formula	space group	system	theory	remark	result	observed
SnTeSe4	C2/m	-	PET-OMat-S+D3(BJ) (machine-learned potential)	-	G_VRH 17.66 GPa; VRH-averaged elastic modulus E 45.27 GPa; Poisson's ratio (Voigt–Reuss–Hill average) 0.282	-
Cu2ZnAl2Se5	Cm	-	r2SCAN	-	atomic volume 21.9 Å³/atom	-
MoZrSe3Te	P3m1, trigonal	ε_biax = -0.5% in the (0001) plane	OFR2	-	average DOS within approximately ±0.2 eV of the Fermi level 0.393 states/eV per atom	-
ordered Si0.5Ge2.5N4	Cc, monoclinic	-	DD-PBE0	-	theoretical band-gap energy 4.75 eV	-
V5Si	R-3m, rhombohedral	same cell size and shape as Ti5Si	HISS	-	theoretical band-gap energy 0.00 eV	-
NiCo3Fe2	P4mm, tetragonal	-	r2SCAN	-	net magnetic moment μ 1.93 μB/atom	-
IrLiS2	R-3m, rhombohedral	-	PBEsol	-	atomic volume 15.8 Å³/atom	-
HfSiO4	I41/amd, tetragonal	under 20 GPa	HSE06	-	theoretical minimum direct energy gap 7.603 eV	-
CaSr2SSe2	C2/c, monoclinic	-	HSE06	-	theoretical band-gap energy 3.11 eV	-
MgCaSi	P4/nmm, tetragonal	-	PBEsol	-	bulk modulus K 51 GPa	-
Ag2NaKC4N4	P2/m, monoclinic	under 2 GPa	HSE06	-	theoretical band-gap energy 4.17 eV	-
GaTa2	I4/mmm, tetragonal	-	r2SCAN	-	atomic volume 17.0 Å³/atom	-
Sn5Si2C	P3m1	-	LAK	-	atomic volume 27.7 Å³/atom	-
Cu2TaZr3Hf2	I4mm, tetragonal	-	BEEF-vdW	-	average DOS within approximately ±0.4 eV of the Fermi level 0.944 states/eV per atom; mixing energy relative to HfZr2Cu and HfTa2Cu in the P4/mmm structure 19.63 meV per atom	-
Al3P2Sb	I-4m2	-	PBEsol+D3	-	theoretical band-gap energy 0.90 eV	-
AlWO4	C2/m, monoclinic	-	PET-MAD-S 1.6+D3(BJ) (machine-learned potential)	without LO-TO splitting	highest optical phonon frequency at Γ 898 cm⁻¹	-
BaMgAl3	I-4m2	-	MS-PBEl	-	formation energy from the elements -0.21 eV atom⁻¹	-
Fe2CrCSn	P4/mmm, tetragonal	uniaxial strain ε = +3% along [001]	HSE06	doubtful; without LO-TO splitting	highest optical phonon frequency at Γ 596 cm⁻¹	-
Cu3Rb2KP2	R-3m, rhombohedral	-	HSE06	-	theoretical band-gap energy 2.09 eV	-
Li3ClI2	Imm2	-	AM05	-	m_e* 0.40 m₀	-
GaIn4P4As	Imm2, orthorhombic	same cell size and shape as In4GaP4Sb	r²SCAN+SOC	-	theoretical band-gap energy 0.58 eV	-
TaZr2CN	C2, monoclinic	-	LDA	-	average DOS within approximately ±0.2 eV of the Fermi level 0.338 states/eV per atom	-
Au2V	I4/mmm, tetragonal	-	HSE06	not the ground state	atomic volume 17.2 Å³/atom	Au2V (Cmcm): volume = 15.93 Å³/atom (diffraction)
Al5PtTaTi	Pmm2, orthorhombic	-	PBEsol	-	atomic volume 15.5 Å³/atom	-
La2Y2O	P4/mmm, tetragonal	-	PBEsol	-	(ρλ)_c 14.79 10⁻¹⁶ Ω m²	-
Ca4SbTe2Cl	I4/mmm, tetragonal	-	r2SCAN	doubtful	m_e* 0.39 m₀	-
CsRbHOCl	P1	+1.5% biaxial strain in the (001) plane	GW (G0W0 from HSE06)	-	theoretical minimum direct energy gap 6.082 eV	-
In4CdP4Se	R3m, rhombohedral	-	r2SCAN	without LO-TO splitting	highest optical phonon frequency at Γ 327 cm⁻¹	-
InGa2N3	Imm2	-	TASK	-	theoretical band-gap energy 1.60 eV	-
Ca3Sr3GeO8	C2/m, monoclinic	ε_biax = +3% in the (001) plane	r²SCAN+D3(BJ)	-	atomic volume 15.9 Å³/atom	-
ZnMnGe	P4/nmm, tetragonal	-	HISS	not the ground state	theoretical band-gap energy 0.00 eV	-
Ga4InN4Sb	R3m, rhombohedral	-	HSE06	doubtful	average DOS within approximately ±0.2 eV of the Fermi level 0.082 states/eV per atom	-